Simulation summary

Formula, Symmetry, Case, Theory, Theoretical lowest direct bandgap [eV], observed
wurtzite GaN, -, -, HSE06+D3(BJ), 2.977, "band gap 3.51 eV (wurtzite, 2 K)"
Ga8PAs6Sb, Pmm2, biaxially strained by +2% in the (001) plane, GLLB-SC, 0.562, -
HfV2O7, Pa-3, -, optB88-vdW, 2.636, -
In2PAs, P-4m2, -, B3LYP, 1.094, -
Pb2SSe, P4/mmm, under an applied pressure of 4 GPa, HSEsol, 0.412, "PbS0.5Se0.5 (alloy, Fm-3m) at ambient pressure: band gap 0.33 eV (300 K)"
CdZn5S4Se2, P3m1, -, WC, 1.131, -
YGaAl2N4, P-42m, -, HSE06@PBE, 3.797, -
Y3BAs4, P3m1, under an applied pressure of 8 GPa, HSE06@PBE, 0.897, -